First-principles data

## monoclinic Cd4S3Te (Cm)
DFT-HSE06 results
calculated smallest direct gap: 1.286 eV

## trigonal Mg2SiO4 (P-3m1), (0001) in-plane biaxial strain of +2%
TASK results
calculated smallest direct gap: 7.285 eV
measured: unstrained Mg2SiO4 (forsterite, olivine, Pnma): band gap = 8.8 eV (approximate)

## h-MgO (P6_3/mmc)
DFT (LDA) results
calculated smallest direct gap: 3.391 eV
measured: MgO (rock-salt, Fm-3m): band gap = 7.8 eV (approximate)

## 1T-HfS2 (P-3m1), +3.6% uniaxial strain along [1-100], other dimensions held
r2SCAN+rVV10 results
calculated smallest direct gap: 2.036 eV

## rhombohedral ScInS3 (scandium indium sulfide) (R3c)
DFT-HSE06 results
calculated smallest direct gap: 2.706 eV

## rhombohedral Mg3Cd2O5 (magnesium cadmium oxide) (R-3m), with the lattice vectors of Mg3Zn2O5
DFT-PBEsol results
calculated smallest direct gap: 2.449 eV

## monoclinic Ta2O5 (tantalum oxide) (C2/m), pressurized to 12 GPa
MS2 results
calculated smallest direct gap: 2.361 eV
measured: Ta2O5 (Amm2) at ambient pressure: band gap = 4.0 eV (powder, diffuse reflectance)

## rhombohedral ScAsO3 (R3m)
DD-RSH-CAM+SOC results
calculated smallest direct gap: 7.031 eV

## monoclinic Cd2Mg2STe3 (Cm)
BEEF-vdW results
calculated smallest direct gap: 1.162 eV

## tetragonal BaCu2O2 (barium copper oxide) (I4_1/amd)
DFT-r2SCAN results
calculated smallest direct gap: 1.579 eV

## triclinic Si4S7O (P1)
HSEsol results
calculated smallest direct gap: 3.990 eV

## monoclinic LaVO4 (lanthanum vanadium oxide) (P2/c), with the lattice vectors of LaTaO4
DFT-HSE06 results
calculated smallest direct gap: 3.566 eV

## rhombohedral MgHgO2 (magnesium mercury oxide) (R-3m), pressurized to 16 GPa
DFT-PBEsol results
calculated smallest direct gap: 2.037 eV

## rhombohedral Cd4PbSeTe4 (R3m)
PBEsol+D3(BJ) results
calculated smallest direct gap: 0.440 eV

## trigonal SrCa2F6 (strontium calcium fluoride) (P-31m), (0001) in-plane biaxial strain of +1.6%
HISS results
calculated smallest direct gap: 9.817 eV
energy relative to the unstrained cell: 1.958 meV/atom
mean in-plane stress, positive in tension: 1.175 GPa

## epsilon-InSe
r2SCAN+rVV10 results
calculated smallest direct gap: 0.800 eV
measured: band gap = 1.31 eV (4 K, near-band-edge photoluminescence peak)

## tetragonal BaPbO3 (I4/mcm), -2% biaxial strain in the (100) plane
PBE0 results
calculated smallest direct gap: 1.113 eV
energy relative to the unstrained cell: 9.421 meV/atom
mean in-plane stress, positive in tension: -5.063 GPa

## monoclinic Au3AlGa2O6 (gold aluminum gallium oxide) (C2/m)
GW (G0W0 from r2SCAN) results
calculated smallest direct gap: 1.653 eV

## Ba2SrSO6 (Fm-3m), at 1.5 GPa
sX-LDA results
calculated smallest direct gap: 5.430 eV

## orthorhombic Y2S2Se (Immm)
DFT-r2SCAN results
calculated smallest direct gap: 2.627 eV

## tetragonal In4BAs5 (I-4)
DFT-PBEsol results
remark: doubtful: the gap is so narrow that the bands may be crossed or inverted
calculated smallest direct gap: 0.089 eV

## tetragonal LiO (lithium oxide) (P4_2/mnm), uniaxial strain ε = +1.6% along [100]
DFT-r2SCAN results
calculated smallest direct gap: 4.243 eV
measured: unstrained LiO (P63/mmc): optical gap = 3.0 eV (powder, 295 K, UV/Vis diffuse reflectance)

## NaScBi2O6 (R3), +3% biaxial strain in the (0001) plane
DFT-HSE06 results
calculated smallest direct gap: 1.500 eV

## zinc-blende GaSb (F-43m)
M05 results
calculated smallest direct gap: 1.480 eV
measured: band gap = 0.68 eV (sphalerite, 298 K)

## GeS2 (I-42d), -1.5% biaxial strain in the (001) plane
DFT-HSE06 results
calculated smallest direct gap: 3.871 eV
energy relative to the unstrained cell: 0.671 meV/atom
mean in-plane stress, positive in tension: -0.286 GPa

## monoclinic HgZnCdSe3 (mercury zinc cadmium selenide) (Cc), ε = +2% along [010], all other strain components zero
TPSSh results
calculated smallest direct gap: 0.890 eV

## tetragonal HgPbS2 (mercury lead sulfide) (P-4m2), pressurized to 1.5 GPa
GLLB-SC results
calculated smallest direct gap: 1.788 eV

## orthorhombic Mg3HgSTe3 (Amm2)
DFT-HSE06 results
calculated smallest direct gap: 1.374 eV
hole mass (harmonic mean over directions): 0.378 m_e

## cubic Sn6SiO8 (F-43m)
sX-LDA results
calculated smallest direct gap: 2.188 eV

## rhombohedral perovskite AlLaO3, uniaxial strain ε = -1.6% along [0001]
DFT-HSE06 results
calculated smallest direct gap: 5.337 eV
measured: unstrained AlLaO3 (R-3c): band gap = 5.6 eV (single crystal, optical measurement)

## monoclinic CsRbAuSb (cesium rubidium gold antimonide) (P2_1/m), with the lattice vectors of CsRbAgSb
DFT-HSE06 results
calculated smallest direct gap: 1.539 eV

## CaCd2O3 (P-3m1)
PBEsol+D3 results
calculated smallest direct gap: 0.806 eV